Calculated properties

Compound & Space group & System & Theory & Remark & Result & experiment \\
\hline
isolated Al⁰–Xe⁰ atom pair & - & lowest-energy electronic solution found, head-on encounter, energy as ECM & scalar-relativistic ωB97M-V & not checked against measurements & distance of closest approach r0 at E = 1000 eV 0.553 angstrom; distance of closest approach r0 at E = 3000 eV 0.3698 angstrom & - \\
a free-standing (101) film of 8 cation layers cut from polar orthorhombic (Pca21) HfO2 & - & polar axis c, at +3% biaxial strain, with 1 × (OH⁻ added on the positive face and H⁺ added on the negative face) per 39 Å² cell & r2SCAN+rVV10 & not checked against measurements & cation Bader charge averaged over cation layer 1 (layer 1 at the positive polar face) 2.62 e; cation Bader charge averaged over cation layer 2 (layer 1 at the positive polar face) 2.64 e; cation Bader charge averaged over cation layer 3 (layer 1 at the positive polar face) 2.66 e; cation Bader charge averaged over cation layer 4 (layer 1 at the positive polar face) 2.66 e; cation Bader charge averaged over cation layer 5 (layer 1 at the positive polar face) 2.67 e; cation Bader charge averaged over cation layer 6 (layer 1 at the positive polar face) 2.66 e & - \\
Ru(tmm)(CO)3 adsorbed on Ru(0001) precovered with 1.9 tmm per nm² & - & 1.59 nm² cell, tmm: trimethylenemethane & RPBE//rev-vdW-DF2 & the same calculation in rev-vdW-DF2 missed its lab check on clean surfaces & chemisorption or physisorption energy (negative if bound) -0.15 eV & - \\
niobium monosulfide & P-6m2 & relaxed using the r2SCAN functional & LAK & - & ρλ along the a axis at constant λ 9.59 ×10⁻¹⁶ Ω m²; c-axis ρ₀λ figure of merit in the constant-mean-free-path approximation 6.33 ×10⁻¹⁶ Ω m²; ρ0λ from the directionally averaged conductivity in the constant-mean-free-path approximation 8.19 ×10⁻¹⁶ Ω m² & - \\
V_O–Se complex near the a-Al2O3/a-InGaZnO4 interface & - & 0.6 Å into the a-Al2O3 from interface 1 & HISS & one site in one model; a lower structure may be missing; the passivant doesn't stay bonded at the defect; includes a wider rearrangement of the stack; its depth differs with its charge; not checked against measurements & passivation reaction energy (negative if exothermic) exchanging atoms with trigonal Se (Fermi level at mid-gap of amorphous InGaZnO4) 1.70 eV; passivation reaction energy (negative if exothermic) from H2Se, releasing H2, Fermi level at mid-gap of amorphous InGaZnO4 1.73 eV & - \\
LiMgAuSn & F-43m & - & DFT (r2SCAN) & the lattice has imaginary phonons at 295 K in one or more functionals & lattice parameter along the a axis 6.626 angstrom & a = 6.465 Å (diffraction) \\
isolated Pd⁰–Cd⁰ atom pair & - & lowest-energy electronic solution found, head-on encounter, energy as ECM & scalar-relativistic PBE0 & not checked against measurements & distance of closest approach r0 at E = 1000 eV 0.705 angstrom; distance of closest approach r0 at E = 3000 eV 0.508 angstrom & - \\
the gas-phase dissociative electron attachment e⁻ + Ir(thd)(CO) → Ir(CO)⁻ + thd & - & thd: 2,2,6,6-tetramethyl-3,5-heptanedionato & r2SCAN-D4//ωB97X-D3(BJ) & not checked against measurements & minimum energy thermochemically required for the reaction at 0 K 2.56 eV & - \\
copper & Fm-3m & (111) cleavage through a layer of substitutional Ta on Cu sites, 4.52 Ta atoms/nm² (1 per 4 primitive surface cells), charge-neutral supercell, cleaved between atomic layers 2.06 Å apart & DFT (r2SCAN) & - & normal traction Tn at rigid opening δ = 0.25 Å 19.1 GPa; normal traction Tn at rigid opening δ = 0.45 Å 23.0 GPa; normal traction Tn at rigid opening δ = 0.49 Å 23.0 GPa; normal traction Tn at rigid opening δ = 0.65 Å 22.1 GPa; normal traction Tn at rigid opening δ = 0.9 Å 18.6 GPa; normal traction Tn at rigid opening δ = 1.4 Å 10.9 GPa & - \\
gaseous GaMe3(OH2)⁻ & - & doublet, in loosely held pieces, anion of: aquatrimethylgallium & ωB97X-D3(BJ) & the ion is at best metastable & minimum Ga-C distance 2.033 angstrom; Ga–O interatomic distance 3.577 angstrom & - \\
fluorine transfer from adsorbed SiFI to the Si-terminated (10-11) surface of hexagonal MoSi2 to form adsorbed SiI & - & - & harmonic transition-state theory on r2SCAN+rVV10//rev-vdW-DF2 & the same calculation in rev-vdW-DF2 missed its lab check on barriers; the surface itself rearranges & lg(k_fwd/s⁻¹) at 200 °C 6.6; lg(k_fwd/s⁻¹) at 300 °C 7.6; lg(k_fwd/s⁻¹) at 400 °C 8.3 & - \\
•N=Si2 center near the interface of Si3N4 on Si(001) & - & 3.4 Å into the a-Si3N4 from interface 1 & HISS & one site in one model; one charge is only metastable; the glass itself may hold the carrier; the same calculation in HSE06 missed its lab check & Et − Ev (0/-1), Si -0.04 eV & - \\
NbP & I41md & free-standing 0.66 nm diameter [110] nanowire, 10 atoms per repeat, as Nb5P5 & PBEsol on rescaled r2SCAN geometries & not checked against measurements; partly reconstructed from the ideal cut & energy per atom relative to the bulk crystal at 0 K 1.086 eV atom⁻¹; (E − E_bulk)/A at 0 K (A the nominal surface area) 1.81 J/m² & - \\
Si(100)-(2×1):H with H–Si–Si–H dimers & - & surface Si atom (bonded to H and 2 Si, and to O of the adsorbate; 0.1 Å above the adsorbate-free surface's top heavy atom) beside reacted acetic acid (inserted into a surface Si-Si bond), surface coverage 0.85 nm⁻² & PBEsol ΔSCF on r2SCAN+rVV10 geometries & other products may be lower & EB(Si 2p3/2) (adsorbate-free surface E_vac = 0, calibrated to one experimental line) 105.00 eV; ΔBE(Si 2p3/2) vs. the substrate peak 1.01 eV & - \\
rhombohedral-stacked bilayer BN (Ab Bc from bottom to top) & - & under a normal load of 8 GPa, stacking sequence read from the bottom, uppercase = anion & HSE06-D3(BJ) on r2SCAN+rVV10 geometries & not checked against measurements & dipole potential step (upper vacuum relative to lower vacuum) 285.7 mV & - \\
gas-phase reaction CuCl → Cu + Cl & - & - & a collision-limit estimate on r2SCAN-D4//PBE0-D3(BJ) & not checked against measurements & upper-limit estimate of log10(k∞ / s⁻¹) at T = 200 °C -26.3; upper-limit estimate of log10(k∞ / s⁻¹) at T = 300 °C -19.1; upper-limit estimate of log10(k∞ / s⁻¹) at T = 400 °C -14.1 & - \\